DFT results

When KLiO6Ta2 (R3) is calculated with HSE06@PBE, the computed energy gap is 4.51 eV.
When Ge13Sn (Cm) (ε_biax = -2% in the (010) plane) is calculated with GFN1-xTB (tight binding), the atomic volume is 24.3 Å³ per atom.
We ran PBEsol+D3(BJ) on 8H-SZn and found that its electron effective mass m* is 0.17 m_e. In the lab, SZn (hexagonal (C6v)) shows an electron mass of 0.28 m_e (single crystal).
We ran r²SCAN on ClCr2P (P4mm) and found that its magnetic moment per atom is 0.00 Bohr magnetons per atom.
We ran PBE+U on Ba2CrSbO6 (Fm-3m) and found that its magnetic moment per atom is 0.00 Bohr magnetons per atom.
When O4ScTa (P-4m2) is calculated with PBE, the formation energy per atom is -3.09 eV per atom.
When TiNbCo4 (F-43m) (+1.5% biaxial strain in the (001) plane, other dimensions held) is calculated with SevenNet-l3i5 (machine-learned potential), the energy difference ΔE with respect to the unstrained lattice is 7.294 meV per atom and the ⟨σ∥⟩ (tension positive) is 6.076 GPa.
We ran PBE+D3(BJ) on Al4SSe3 (P3m1) (remark: without LO-TO splitting) and found that its highest optical phonon frequency at Γ is 471 cm⁻¹.
When MoN2W (Pmm2) (+1% uniaxial strain parallel to [100]) is calculated with r²SCAN, the largest N–ligand distance in the first coordination shell is 2.228 Å and the avg. transverse strain εT is -0.228 %.
When NaNO2 (Imm2) (-0.8% uniaxial strain along [001]) is calculated with MACE-MPA-0+D3(BJ) (machine-learned potential), the energy difference ΔE with respect to the unstrained lattice is 0.188 meV per atom and the uniaxial stress σ (positive in tension) is -0.577 GPa.
We ran LDA on AsBrGa2 (R3m) (ε_biax = -1% in the (0001) plane) and found that its energy difference ΔE with respect to the unstrained lattice is 1.420 meV per atom and its ⟨σ∥⟩ (tension positive) is -0.882 GPa.
When alpha′-Ag3In (Pm-3m) is calculated with PBEsol, the formation energy per atom is -0.06 eV per atom.
When CdFe2O4 (I41/amd) is calculated with MS2 (remark: doubtful: it includes the strain energy of another functional's geometry), the formation energy per atom is -1.48 eV per atom. Experiment gives CdFe2O4 (Fd-3m) a formation enthalpy of -1065 kJ/mol (298 K).
When ErNi4B4 (P42/n) is calculated with PBE, the a is 7.022 Å and the length of lattice vector c is 3.802 Å.
When BaC2Cl2N2PbS2 (Pm) (-1.6% uniaxial strain parallel to [010]) is calculated with PBEsol, the computed energy gap is 2.83 eV.
We ran PBE on BrCl2CsPb perovskite (P4/mmm) (-3% uniaxial strain parallel to [100]) and found that its computed energy gap is 1.61 eV. In the lab, unstrained BrCl2CsPb (alloy, Pnma) shows a band gap of 2.88 eV.